Pt2MgGa [P4/mmm], lattice fixed to that of Pt2AgGa by LAK (remark: doubtful) -> average v_F 9.518 10⁵ m/s
KLa2NbO6 [C2/m] by PET-OMat-S (machine-learned potential) -> minimum optical phonon frequency ω_min at the Γ point (imaginary modes negative) 88.96 cm-1
BeZn3S4 [P-43m] by GW (G0W0 from HSE06) -> calculated smallest direct gap 4.525 eV
LaSbAs [P-6m2] by r²SCAN+D3(BJ) -> formation energy per atom -0.84 eV atom⁻¹
α-tin telluride by LDA -> volume per atom 30.1 Å³ per atom; vs expt.: SnTe (Fm-3m): volume = 31.45 Å³/atom (diffraction)
VW [Cmmm], lattice fixed to that of TaW by HSE06 -> N(E) within ~0.2 eV of E_F 0.842 states/eV per atom, average v_F 5.020 10⁵ m/s
CsK3S2 [P-4m2] by LDA -> directionally averaged hole effective mass (harmonic mean) 2.106 m_0
Mg3Cu2In [P4/mmm], +0.75% biaxial strain in the (001) plane by MS0 -> N(E) within ~0.2 eV of E_F 0.290 states/eV per atom
LiFe2SiP [I4mm] by SevenNet-l3i5 (machine-learned potential) -> arithmetic mean of the Voigt and Reuss shear moduli 57.38 GPa, polycrystalline Young's modulus (Hill) 153.0 GPa, elastic stiffness c11 229.3 GPa, elastic stiffness c12 109.0 GPa, elastic stiffness c13 121.7 GPa, elastic stiffness c33 214.6 GPa
BaCaMg [I4mm] by MS1 -> N(E) within ~0.2 eV of E_F 1.081 states/eV per atom, average v_F 3.321 10⁵ m/s
CsGaH4 [F-43m] by r²SCAN+D4 -> formation energy per atom -0.27 eV atom⁻¹
SrPdO3 [C2/m], (010) plane strained biaxially by -1% by B3PW91 -> calculated E_g 3.39 eV